Calculated properties

DFT (r2SCAN) run on Na3Mn2USe6 (#12) finished: Mn spin moment magnitude (with SOC) = 4.43 Bohr magnetons, U spin moment magnitude (with SOC) = 1.40 Bohr magnetons, net spin moment with SOC = 10.94 μB per formula unit
DFT (r2SCAN) run on Cu2PSe4 (#121) finished: volume-normalized absorption cross section of a small nanosphere in water (400–700 nm) = 6.2 μm²/μm³, volume-normalized absorption cross section of a small nanosphere in water (700–1350 nm) = 10 μm²/μm³
DFT (r2SCAN) run on Nd3CoAlS7 (P63) finished: in-plane (ab) hole effective mass = 17 m_0, m_h* (∥ c) = 2.8 m_0
r2SCAN+U shifted to the HSE06 gap run on Cs4Mn2PdF12 (#141) finished: n(E ⊥ c) at 589 nm = 1.62, refractive index along the c axis at 589 nm = 1.60
hybrid DFT (HSE06) run on Rb2Zn3AcF12 (#166) finished: largest absolute integrated magnetization in any Zn atomic sphere = 0.10 Bohr magnetons
hybrid DFT (HSE06) run on PbZnMnF6 (#163) finished: computed minimum direct band gap = 4.70 eV, computed E_gap with SO coupling = 4.18 eV
DFT (r2SCAN) run on VRuAu (#129) finished: imaginary part of the interband dielectric function at 3 eV = 24, imaginary part of the interband dielectric function at 5 eV = 8.3
DFT (r2SCAN) run on La2Rh3PtAs4 (P-4m2) finished: Pt spin moment magnitude (with SOC) = 0.18 Bohr magnetons
r2SCAN+rVV10 run on RbLaP2S6 (#14) finished: S 3p PDOS per atom integrated over occupied states = 4.6, centre of gravity of the occupied S 3p states with respect to the top of the valence band = -1.95 eV
r2SCAN+U+rVV10 run on LiVI4 (#2) finished: m_h* along a = 0.51 m_0, effective mass of holes at 3° to the ac-plane normal = 2.9 m_0, effective hole mass along a direction tilted 3° from the c axis = 17 m_0
r2SCAN+rVV10 run on C7H12O10PbS (#2) finished: C 2p PDOS per atom integrated over occupied states = 2.7, centre of gravity of the occupied C 2p states with respect to the top of the valence band = -4.94 eV, O 2p PDOS per atom integrated over occupied states = 4.9, centre of gravity of the occupied O 2p states with respect to the top of the valence band = -4.02 eV, S 3p PDOS per atom integrated over occupied states = 1.5, centre of gravity of the occupied S 3p states with respect to the top of the valence band = -7.23 eV
r2SCAN+rVV10 run on Cs3SnPSe7 (#2) finished: Cs 5p PDOS per atom integrated over occupied states = 6.0, centre of gravity of the occupied Cs 5p states with respect to the top of the valence band = -7.71 eV, Sn 5s PDOS per atom integrated over occupied states = 1.3, centre of gravity of the occupied Sn 5s states with respect to the top of the valence band = -7.72 eV, Sn 5p PDOS per atom integrated over occupied states = 2.1, P 3p PDOS per atom integrated over occupied states = 3.0
r2SCAN+U+rVV10 run on CdMnSnCl6 (P-31c) finished: Sn 5p PDOS per atom integrated over occupied states = 1.3, Cl 3p PDOS per atom integrated over occupied states = 5.6, centre of gravity of the occupied Cl 3p states with respect to the top of the valence band = -2.76 eV
r2SCAN+rVV10 run on SrPrCuSe3 (#62) finished: C44 = 35.2 GPa, C55 = 21.3 GPa, C66 = 29.0 GPa
DFT (r2SCAN) run on Hf5SnGe2 (#140) finished: hafnium 5d density of states at the Fermi energy per eV per hafnium atom = 1.11, tin 5s density of states at the Fermi energy per eV per tin atom = 0.015, tin 5p density of states at the Fermi energy per eV per tin atom = 0.12, germanium 4s density of states at the Fermi energy per eV per germanium atom = 0.012, germanium 4p density of states at the Fermi energy per eV per germanium atom = 0.21
r2SCAN+rVV10 run on NaMnBi (P4/nmm) finished: largest sphere-integrated spin magnetisation = 4.25 Bohr magnetons [observed: ordered moment = 4.5 μB (for Mn, give or take 0.1, at 16 K, by neutron diffraction)]